DFT results

SiSn (Imm2) (at 4 GPa) was studied in LC-ωPBE, where its calculated direct band gap equals 4.666 eV.

CaBi2TiO6 (R3) (at 6 GPa) was studied in r2SCAN, where its V/N equals 13 Å3/atom.

orthorhombic calcium titanate (CaTiO3) (Imma) (at the lattice parameters of CaSnO3) was studied in GW (G0W0@r2SCAN), where its calculated electronic band gap equals 3.4 eV. In experiments on unstrained CaTiO3 (Pnma), the band gap is 3.4 eV (single crystal).

Within SG4, trigonal CaSrNBr (P-3m1) (at the lattice parameters of SrCaNI) is found to have a lowest ω_opt(Γ) (< 0 if imaginary) of 36.76 cm⁻¹, an average high-frequency dielectric constant of 5.053, a static refractive index n(0) averaged over directions of 2.248 and a birefringence (n_e − n_o) of -0.048.